Simulation summary

CuO [Fm-3m], at 8 GPa; PET-MAD-S 1.6 (machine-learned potential); volume 8.8 Å³ per atom [lab value: CuO (C2/c) at ambient pressure: volume = 10.11 Å³/atom (diffraction)]
Sn3Ge3N8 [Pm]; GGA-PBE; volume 14.9 Å³ per atom
CoSnH3 [Cmcm]; rev-vdW-DF2; volume 10.5 Å³ per atom
W2GeSiO8 [I-4]; r²SCAN; volume 10.2 Å³ per atom
ZnHgSSe [R3m], +3% equibiaxial strain in (0001); Stillinger-Weber (force field); volume 24.8 Å³ per atom
β-tin elemental silicon [I41/amd]; r²SCAN; volume 15.3 Å³ per atom [lab value: Si (Fd-3m): volume = 20.02 Å³/atom (diffraction)]
palladium difluoride (PdF2) [I41/amd]; GGA-PBE; volume 15.7 Å³ per atom [lab value: PdF2 (P42/mnm): volume = 13.64 Å³/atom (diffraction)]
w-boron nitride, ε_[1-100] = -1%, uniaxial; DFT-LDA; volume 5.7 Å³ per atom [lab value: unstrained BN (F-43m): volume = 5.91 Å³/atom (diffraction)]
NbVO4 [Cmmm], +2.25% uniaxial strain along [001]; GGA-PBEsol; volume 10.8 Å³ per atom
GePb3C3Sn [Pmm2]; GGA-PBEsol; volume 20.4 Å³ per atom
Co6RuW [P-6m2]; GGA-PBE; volume 11.5 Å³ per atom
AlBNSb [Pmm2]; PET-OMat-S (machine-learned potential); volume 15.0 Å³ per atom